B₇AsO₁₂ (P-1, no. 2) | r²SCAN | density: 2.31 g/cm³ | energy above competing phases: 27 meV/atom | cohesive energy: 6.37 eV/atom
NbO(PO4) (P21/c), metal: Na | r²SCAN | reduction limit against Na: 1.98 V | capacity for Na of the first step of reduction: 173 mAh/g
VP₂O₇ (P-1, no. 2) | r²SCAN | density: 2.98 g/cm³ | energy above competing phases: -14 meV/atom | cohesive energy: 5.57 eV/atom
Zn₃Si₂P₂Se₄ (I-42d, no. 122) | r²SCAN | energy of formation: -0.58 eV/atom
BaSc4Ru2Sn (Cmcm) | r2SCAN+rVV10 | density: 5.63 g/cm³ | energy above competing phases: 8 meV/atom | cohesive energy: 5.09 eV/atom | states at Fermi level: 0.44 per eV per atom
Cd2Al2C (R-3m), (01-15) surface | r²SCAN | surface energy: 0.76 J/m2
V₃TaSe₈ (P-6m2, no. 187) | r2SCAN+rVV10 (remark: the magnetic order is undecided) | largest atomic moment: 1.08 μB | magnetisation: 0.08 T | size of the spin polarisation at Fermi level: 15 % | lead of parallel spins over the best other order: -1 meV per magnetic atom
Ca₂BiO₆As (Cmc2₁, no. 36) | r²SCAN | volume: 14.7 Å³/atom; vs observed: volume = 14.75 Å³/atom (diffraction)